Calculated properties

- PtTe₄ (P4/m): r²SCAN+rVV10 volume 28 Å3/atom
- RbTaN₂ (Fd3̄m): r²SCAN elastic shear modulus 31.6 GPa, elastic modulus (E) 86.5 GPa
- Cu4O3 (I41/amd), temperature: 300: r²SCAN+U (remark: without scattering by spins) lattice thermal conductivity along the most conductive direction at 300 K (BTE, r2SCAN+U) 15.67 W/mK, average lattice thermal conductivity of the isotopically pure crystal at 300 K (BTE, r2SCAN+U) 14.16 W/mK, BTE-calculated LTC along the a axis at 300 K using r2SCAN+U 15.67 W/mK, lattice thermal conductivity along the b axis at 300 K (BTE, r2SCAN+U) 15.67 W/mK, r²SCAN+U Boltzmann transport lattice thermal conductivity κ_lat along [001] at 300 K 9.88 W/mK
- As₂Te₂Se (P2₁/c): r²SCAN+rVV10 volume 29 Å3/atom
- Ga₂₆O₃N₂₁ (Pm): r²SCAN B0 168 GPa
- Ti4Ag9C3 (R-3m): r²SCAN mass per unit volume 8.30 g cm⁻³, energy above the lowest-energy combination of other phases 33 meV per atom, electronic DOS g(EF) 0.31 per eV per atom
- silver indium telluride (AgInTe₂) (Pna2₁): r²SCAN+rVV10 enthalpy of formation -0.3 eV per atom; vs experiment: AgInTe2 (I-42d): formation enthalpy = -115.1 kJ/mol (powder, 298 K, solid-state EMF at 420-489 K)
- Sr3Ni2Ge2H3F (Imm2): r²SCAN magnetization M 0.0 μB/atom
- strontium cyanamide (SrCN₂) (Pnma): r²SCAN+rVV10 volume 17 Å3/atom; vs experiment: SrCN2 (R-3m): volume = 17.12 Å³/atom (293 K, diffraction)
- MoAlGe (P3212): r²SCAN mass per unit volume 7.26 g cm⁻³, energy above the lowest-energy combination of other phases -12 meV per atom, cohesive energy per atom 4.63 eV per atom, electronic DOS g(EF) 0.65 per eV per atom
- LaBiAl2O6 (R3): r²SCANh calculated minimum direct band gap 4.82 eV, calculated SOC-corrected band gap 4.05 eV, mass per unit volume 7.60 g cm⁻³, energy above the lowest-energy combination of other phases 38 meV per atom
- HgB₂S₂ (P3̄m1): r²SCAN+rVV10 enthalpy of formation -0.4 eV per atom
- BaRe2O8 (P31m): r²SCAN mass per unit volume 5.87 g cm⁻³, energy above the lowest-energy combination of other phases -192 meV per atom, cohesive energy per atom 5.83 eV per atom; vs experiment: BaRe2O8 (phase not stated): density = 5.91 g/cm³
- CdIn2SiN4 (Pmn21): r²SCAN ε∞ (r2SCAN) 6.14
- CuIn₂PS₂ (I4̄m2): r²SCAN enthalpy of formation -0.5 eV per atom
- sphalerite (zinc sulfide), temperature: 300: HSE06 HSE06 BTE lattice thermal conductivity κL in the best-conducting direction at 300 K 35.39 W/mK, orientation-averaged phonon thermal conductivity at 300 K excluding phonon-isotope scattering (BTE with the HSE06 hybrid functional) 39.50 W/mK, τ_4ph⁻¹/τ_tot⁻¹ for heat-carrying phonons at T = 300 K (HSE06, Boltzmann equation) 17.6 %, phonon mean-free-path at a normalised accumulated thermal conductivity of 0.5 at 300 K (Peierls–Boltzmann equation, HSE06) 303.7 nm, 300 K lattice thermal conductivity (LTC) along a from the Peierls–Boltzmann equation using HSE06 35.39 W/mK, lattice thermal conductivity along the b axis at 300 K from the Boltzmann transport equation with HSE06 35.39 W/mK; vs experiment: thermal conductivity = 27 W/(m K) (m-ZnS grade)